Simulation summary

Formula  Symmetry  System  Theory  Calculated band gap E_g [eV]  measured
AlZn3La  I4mm  +1.6% uniaxial strain along [110], other dimensions held  HSE06  0.00  -
TlCuTe2  P-4m2  -  r2SCAN  0.00  TlCuTe2 (phase not stated): band gap = 0.9 eV
Al4CoNb2  Cm  spins alternating (001) planes  HSEsol  0.00  -
vacancy-ordered double perovskite cesium tellurium chloride  Fm-3m  -  HSE06  3.55  optical gap = 2.51 eV (powder, optical absorption edge)
Co4LaNaO8  F-43m  -  PBEsol+U  1.84  -
α-Ta2C  P-3m1  -  r2SCAN  0.00  band gap = 0 eV (a metal, no gap)
WMoZr6N12  Cm  +1.5% uniaxial strain along [010], other dimensions held  HSE06  2.50  -
strontium indate  C2/m  -  r2SCAN0  3.21  SrIn2O4 (tunnel structure, Pnma): band gap = 3.6 eV